## Ni5Pt [P2/m, monoclinic]
r2SCAN+rVV10 results
cell volume per atom: 11 A^3/atom

## Ti6BSb2 [P-62m]
PBEsol results
cell volume per atom: 16 A^3/atom

## PdNa2Se2 [Cmc2_1, orthorhombic]
r2SCAN results
cell volume per atom: 22 A^3/atom

## AlCsC2S5O [P1, triclinic]
PBEsol results
cell volume per atom: 21 A^3/atom

## Tl3TeBr [C2/m, monoclinic]
WC results
cell volume per atom: 35 A^3/atom

## Zr3MgN [Pmmm, orthorhombic], uniaxial strain ∥ [100]: -2.4%
r2SCAN results
cell volume per atom: 19 A^3/atom

## InCdTlI2Br4 [C2, monoclinic]
HSE06 results
cell volume per atom: 38 A^3/atom

## B-tantalum pentoxide
r2SCAN+rVV10+SOC results
cell volume per atom: 12 A^3/atom
lab value: Ta2O5 (Pmmm): volume 12.73 Å³/atom (diffraction)

## tin telluride (SnTe) [Pnma, orthorhombic], (100)-plane biaxial strain: -2%
r2SCAN+rVV10 results
cell volume per atom: 31 A^3/atom
lab value: unstrained SnTe (Fm-3m): volume 31.55 Å³/atom (diffraction)

## NbFr2SeICl4 [I4mm, tetragonal]
PBEsol results
cell volume per atom: 34 A^3/atom

## Hg3Cd3S2Se4 [P1, triclinic]
optB88-vdW results
cell volume per atom: 29 A^3/atom

## wurtzite InSb [P63mc]
TM results
cell volume per atom: 34 A^3/atom
lab value: InSb (F-43m): volume 33.85 Å³/atom (diffraction)